Simulation summary

CaZn3O4 [R-3m]
functional: LDA
remark: doubtful
hole mass (harmonic mean over directions): 0.877 m_e

Ba₂LaBiO₆ [#12], -4.5% uniaxial strain along [010], other dimensions held
functional: r2SCAN+D4
calculated smallest direct gap: 3.070 eV
expt.: unstrained Ba2LaBiO6 (C2/m): band gap = 1.6 eV (optical absorption)

Ta2MoSi6 [C222]
functional: r2SCAN
remark: without LO-TO splitting
top optical phonon: 424 cm-1

Mg₂Al₂Te₄Se [#164], +1% uniaxial strain along [1-100], other dimensions held
functional: PET-OMAD-S+D3(BJ) (machine-learned potential)
remark: without LO-TO splitting
top optical phonon: 413 cm-1

TlInH₂S₂ [#2]
functional: r2SCAN+D3(BJ)
mean electron mass: 0.30 m_e

ordered Al₀.₅In₀.₅NbO₄ [#3]
functional: HISS
volume: 10.8 Å³/atom

La₂GaSn₂Ge [#187]
functional: PET-OMat-S (machine-learned potential)
remark: without LO-TO splitting
top optical phonon: 189 cm-1

KAuGe₂ [#123]
functional: optPBE-vdW
energy of formation: 0.28 eV/atom